DFT results

compound	symmetry	functional	cell volume per atom [Å³/atom]	observed
Tl2Ni3PtS6	#164	r2SCAN	20	-
La2RhZn	#11	r2SCAN	26	-
SrNiAs	#109	r2SCAN	21	-
Na4Cr3UO14	P-1	r2SCAN	14	volume = 14.53 Å³/atom (diffraction)
TiNbCu	#11	r2SCAN	16	-
Sr6Ag2NS	#14	r2SCAN+rVV10	31	-
La2Ni9Ga	#65	r2SCAN	14	-
Ti3TaO8	#1	r2SCAN+U	11	-